AsI₄N₂P (space group Cm); HSE06; computed E_g (direct): 2.091 eV
MoSeTe (space group P6̄m2), -1% biaxial strain in the (0001) plane; B3LYP; computed E_g (direct): 1.468 eV
Ba₂HfO₆Zr (space group P4/mmm); HSEsol; computed E_g (direct): 4.994 eV
SSe₅ (space group P1), -1% uniaxial strain along [001]; GW (G0W0 from PBE); computed E_g (direct): 1.975 eV
rutile TiO2 (space group P42/mnm), -1.5% biaxial strain in the (100) plane; HSE06; computed E_g (direct): 3.420 eV [expt.: unstrained TiO2 (rutile, P42/mnm): smallest direct gap = 3.2 eV]
tetragonal BaO₃Ti; HSE06; computed E_g (direct): 3.802 eV [expt.: smallest direct gap = 3.05 eV (tetragonal, single crystal, 298 K, from k^2 extrapolation, optical absorption edge)]
HLuS (space group P4/nmm), on the lattice of LaSH; HSE06; computed E_g (direct): 2.024 eV
GeI₆Na₂Sr (space group P4/mmm), at 1.5 GPa; HSEsol; computed E_g (direct): 1.524 eV
ordered In₀.₅Al₀.₅Sb (space group P4̄m2), at 4 GPa; GW (G0W0 from LDA); computed E_g (direct): 1.575 eV
CaTiO3 (space group P4mm); HSE06; computed E_g (direct): 4.397 eV [expt.: CaTiO3 (orthorhombic perovskite, Pnma): smallest direct gap = 3.5 eV (Gamma-Gamma, approximate)]
GaIn₃S₂Se₂ (space group P3m1), -3.6% biaxial strain in the (0001) plane, other dimensions held; PBE+D3(BJ); computed E_g (direct): 1.221 eV
GaAlAsSb (space group R3m); PBEsol; computed E_g (direct): 0.381 eV
Si5GeN8 (space group Pm), +1.5% biaxial strain in the (001) plane; GFN1-xTB (tight binding); computed E_g (direct): 3.959 eV
Na₂NbO₆Ta (space group Pmm2), at 6 GPa; r2SCAN; computed E_g (direct): 2.649 eV
1T-HfS₂, +3.38% shear strain between [1-100] and [11-20]; HSE06; computed E_g (direct): 2.610 eV
GaLiS₂ (space group P3̄m1); HSE06; computed E_g (direct): 2.976 eV [expt.: GaLiS2 (orthorhombic Pna21): band gap = 4.15 eV (single crystal, optical absorption)]
Li8SeS3 (space group Pm-3m); HSE06@PBE; computed E_g (direct): 3.993 eV
AlCNa₃Se (space group Ima2); PBEsol; computed E_g (direct): 0.938 eV
InAl2P3 (space group P3m1), on the lattice of InAl2As3; PBE+D3(BJ); computed E_g (direct): 1.269 eV
wurtzite GaP (space group P6₃mc); GW (G0W0 from PBE); computed E_g (direct): 2.024 eV [expt.: GaP (wurtzite, P63mc): band gap = 2.13 eV (nanostructure, 4 K)]
GeN₄SiZn₂ (space group Pc); HSE06@PBE; computed E_g (direct): 4.251 eV
B1 PbS, +1% biaxial strain in the (001) plane, other dimensions held; HSE06@PBE; computed E_g (direct): 0.931 eV [expt.: unstrained PbS (rocksalt, Fm-3m): smallest direct gap = 0.41 eV (300 K, direct)]
GeTi (space group F4̄3m), on the lattice of SnGe; MS2; computed E_g (direct): 0.471 eV
Sn2HfTiO6 (space group Amm2); PW91; computed E_g (direct): 2.099 eV
cubic O₃PbTi (space group Pm3̄m), started as Pmmm; GW (G0W0 from PBE); computed E_g (direct): 2.841 eV
GeS₃SeSn (space group P3m1); rVV10 (remark: doubtful: the gap is so narrow that the bands may be crossed or inverted); computed E_g (direct): 0.439 eV
ordered GeTe₀.₅Se₀.₅ (space group Pmc2₁), -1.2% biaxial strain in the (001) plane; HSE06 (remark: doubtful: the step to a band edge, which was taken from another method's bands, may not hold here); computed E_g (direct): 0.837 eV
Au₆Cs₄S₅ (space group P31m); HSE06@PBE; computed E_g (direct): 3.161 eV
GeO₆Si₂ (space group C2), +0.8% biaxial strain in the (001) plane; B3LYP; computed E_g (direct): 7.212 eV
alpha-Al₂O₃ (space group R3̄c), at 12 GPa; PBEsol; computed E_g (direct): 6.581 eV [expt.: Al2O3 (sapphire, R-3c) at ambient pressure: band gap = 9.0 eV]
K₃NbO₈ (space group I4̄2m); r2SCAN+rVV10; computed E_g (direct): 3.412 eV
ordered PbS₀.₅Te₀.₅ (space group P3m1); PBEsol (remark: doubtful: the gap is so narrow that the bands may be crossed or inverted); computed E_g (direct): 0.372 eV